Experiment gives unstrained CdCN2 (R-3m) a volume of 13.10 Å³/atom (diffraction). CdCN₂ (cadmium carbodiimide) in R3̄m (under biaxial strain of -0.5% in the (0001) plane) was studied in rev-vdW-DF2, where its mean atomic volume equals 13.4 A^3/atom.
Mo₆N in P3̄1m was studied in r2SCAN, where its mean atomic volume equals 14.3 A^3/atom.